GGA-PBEsol predicts that Zn2Mg2SeTe3 (space group #160) (remark: without LO-TO splitting) has a highest optical phonon frequency at Γ of 288 cm^-1.

r²SCAN gives InGa5P5Sb (space group #156) (under biaxial strain of -1.2% in the (0001) plane) an a-axis length of 3.926 angstrom, a lattice constant c of 19.83 angstrom, a theoretical density of 4.644 g/cc, an average nearest-neighbor distance of 2.392 angstrom, a shortest center-to-vertex distance in the In coordination polyhedron of 2.480 angstrom and a largest In–ligand distance in the first coordination shell of 2.553 angstrom.

r²SCAN gives NiSb2 (space group Fm-3m) a volume of 21 Å^3/atom. Experimentally, NiSb2 (Pnnm) has a volume of 20.95 Å³/atom (diffraction).

PET-OMAD-S (machine-learned potential) predicts that PdCu2Ag (space group #123) (remark: without LO-TO splitting) has a highest optical phonon frequency at Γ of 224 cm^-1.

MACE-MPA-0 (machine-learned potential) gives Ge5SnS5Te (space group P3m1) (remark: doubtful: it relaxed to a cell whose proportions differ from the given one's by over 8%) a lowest q = 0 optical phonon frequency ν_opt (minus sign if imaginary) of 25.20 cm^-1.

TASK gives Zn3AsCl2I (space group Pm) an electron band mass of 0.30 m₀.

evGW0@PBEsol gives HfO2 (space group #31) (shear strain of +1.12% between the [100] and [010] directions) a theoretical minimum vertical band gap of 6.116 eV. In experiments on unstrained HfO2 (monoclinic, P21/c), the smallest direct gap is 5.61 eV (powder, 300 K, diffuse reflectance).

SCAN gives Ti4CuInC2 (space group #187) a volume of 14 Å^3/atom.

GGA-PBEsol gives Mg2Ge (space group #129) a ΔEf of -0.2 eV per atom. Experiment gives Mg2Ge (CaF2 type (C1), Fm-3m) a formation enthalpy of -115 kJ/mol (298 K).

MACE-MPA-0 (machine-learned potential) predicts that K2LiBi (space group #63) has a Hill-averaged shear modulus GH of 6.61 GPa, a Young's modulus E in the Hill approximation of 16.82 GPa, a highest Γ-point phonon frequency of the simulation cell of 403.6 cm^-1, a Poisson's ratio (Voigt–Reuss–Hill average) of 0.273, a polycrystalline longitudinal elastic wave velocity vl of 2.561 km/s and a transverse elastic wave velocity in the polycrystal of 1.432 km/s.

LDA predicts that ordered Cd0.6Mg0.4Se (space group #160) (shear strain of +3.6% between the [1-100] and [11-20] directions) has a theoretical electronic band gap of 0.7 eV.

HSE06+D3(BJ) gives MoSbBi (space group #139) ((001) biaxial strain, ε∥ = +1.5%, ε⊥ = 0) an electronic density of states near the Fermi level (within about 0.2 eV) of 0.455 states/eV per atom.

DD-PBE0 gives RbMgAsCl6 (space group #149) a theoretical electronic band gap of 5.9 eV.

PET-OMat-S (machine-learned potential) predicts that high-pressure clinoenstatite (MgSiO3) (space group C2/c) has a lowest q = 0 optical phonon frequency ν_opt (minus sign if imaginary) of 147.8 cm^-1.

HISS gives BaSiN2 (space group #122) a theoretical minimum vertical band gap of 4.181 eV. In the lab, BaSiN2 (Cmce) shows an optical gap of 4.1 eV (roughly, at an unstated temperature).

GW (G₀W₀@HSE06) predicts that Ba2LaTaO6 (space group #148) has a theoretical minimum vertical band gap of 5.717 eV.

r²SCAN predicts that La4Sc (space group #166) (at 2 GPa) has a volume of 32 Å^3/atom.

r²SCAN predicts that Tl2ZrCl4I2 (space group C2/m) has a theoretical density of 4.939 g/cc, an average nearest-neighbor distance of 2.755 angstrom, an a-axis length of 13.43 angstrom, a lattice constant b of 7.218 angstrom, a conventional unit cell angle β of 122.9 deg and an average distance between each I atom and its closest neighbour of 2.903 angstrom.

optPBE-vdW predicts that Ag2HgSnS2Se2 (space group #42) has a theoretical electronic band gap of 0.0 eV.

r²SCAN predicts that NaLa2TaS3O3 (space group #7) has a theoretical density of 5.299 g/cc, an average nearest-neighbor distance of 2.254 angstrom, an a-axis length of 6.149 angstrom, a lattice constant b of 7.089 angstrom, a lattice constant c of 10.72 angstrom and a conventional unit cell angle β of 122.9 deg.

AM05 gives Nb5Mo (space group #123) a volume of 17 Å^3/atom.

GGA-PBEsol gives alpha-V2O5 (space group Pmmn) (-1.5% biaxial strain in the (100) plane) a lowest q = 0 optical phonon frequency ν_opt (minus sign if imaginary) of 58.91 cm^-1, a mean clamped-ion dielectric constant of 5.593 and a long-wavelength refractive index n∞ averaged over polarisation directions of 2.365. Measurements on unstrained V2O5 (Pmmn) find an electronic permittivity of 4 and a refractive index of 2.42.

r²SCAN predicts that ordered CaS0.75Se0.25 (space group #123) (at 0.5 GPa) has a theoretical minimum vertical band gap of 2.652 eV.

N12 predicts that InGa3As3N (space group Pm) (+3.6% uniaxial strain along [001]) (remark: without LO-TO splitting) has a highest optical phonon frequency at Γ of 546 cm^-1.